Mg5SiSb2 (space group R-3m), temperature: 300, doping: 20 by a relaxation time of 10 fs in r²SCAN with spin-orbit coupling -> maximum n-type power factor at 300 K (τ = 10 fs) 7.2 μW/(cm K²), power factor S²σ at optimal hole doping at 300 K for a relaxation time of 10 fs 3.4 μW/(cm K²)
NaCdF3 (space group Cmcm) by r²SCAN, of the electrons alone, at long wavelengths -> refraction index 1.498, optical birefringence 0.044
NiSi4P3 (space group Pmm2) by a learned potential, Reuss's bound at 300 K, on a structure that the potential relaxed and DFT didn't -> KR (300 K, MLIP) 107.3 GPa
RbGe3TaO9 (space group P-6c2) by r²SCAN+rVV10 -> mean atomic volume 15.6 Å³/atom [lab value: volume = 15.51 Å³/atom (diffraction)]
Ca2BN2Cl (space group R-3m), gap: own, wavelength: 589, thickness: 500 by r²SCAN with independent particles and r²SCAN's gap, at long wavelengths -> index of refraction n(λ → ∞) at the independent-particle level 1.90, long-wavelength birefringence in the independent-particle approximation 0.163
LaPdSi3 (space group Cmmm) by r²SCAN+rVV10 -> mean atomic volume 19.2 Å³/atom
AgScF4 (space group P2_1/c) by HSE06 -> calculated band gap 4.26 eV
Li3Y3PbBi2 (space group P-6m2) by r2SCAN -> ΔHf -0.73 eV atom⁻¹